Calculated properties

[DFT (r2SCAN)] KBaSb [P63/mmc]: average volume per atom = 39.1 Å³ per atom
[r2SCAN0] 2H-InAs: average volume per atom = 27.8 Å³ per atom; vs expt.: InAs (F-43m): volume = 27.79 Å³/atom (diffraction)
[DFT (PBEsol)] Ta2WAl [P4/mmm]: average volume per atom = 16.5 Å³ per atom
[DFT (PBEsol)] BaCu2O2 [I41/amd]: average volume per atom = 16.1 Å³ per atom; vs expt.: volume = 16.48 Å³/atom (diffraction)
[SevenNet-0 (machine-learned potential)] wolframite-type MnMoO4 (remark: not the ground state): average volume per atom = 12.0 Å³ per atom; vs expt.: MnMoO4 (C2/m): volume = 14.23 Å³/atom (diffraction)
[vdW-DF-cx] cubic perovskite CaTiO3: average volume per atom = 11.4 Å³ per atom; vs expt.: CaTiO3 (Pnma): volume = 11.18 Å³/atom (diffraction)
[DFT (r2SCAN)] NaLiPbGeBr6 [R3]: average volume per atom = 31.2 Å³ per atom
[rev-vdW-DF2] TaS2 [R-3m]: average volume per atom = 19.4 Å³ per atom; vs expt.: TaS2 (Fmm2): volume = 35.06 Å³/atom (diffraction)
[hybrid DFT (HSE06)] Ni3Pd3Cd2 [P-6m2], 1 + 1 superlattice: average volume per atom = 15.3 Å³ per atom
[DFT (r2SCAN)] Zr4IrCu [P4/mmm]: average volume per atom = 19.5 Å³ per atom
[hybrid DFT (HSE06)] NiPdB [P4/nbm], 2 + 2 superlattice: average volume per atom = 10.2 Å³ per atom
[hybrid DFT (HSE06)] Sr4BiSbBr2 [P21/m], 2 + 2 superlattice: average volume per atom = 37.8 Å³ per atom
[PET-OMAD-S (machine-learned potential)] CsPbP [R3m]: average volume per atom = 34.3 Å³ per atom
[PET-OMat-S (machine-learned potential)] Mg3Cd3Se2Te4 [Cm]: average volume per atom = 32.8 Å³ per atom
[TM] NbAsP [P2/m], 1 + 1 superlattice: average volume per atom = 16.7 Å³ per atom
[DFT (r2SCAN)] LaZr2Pd2 [I4/mmm]: average volume per atom = 23.6 Å³ per atom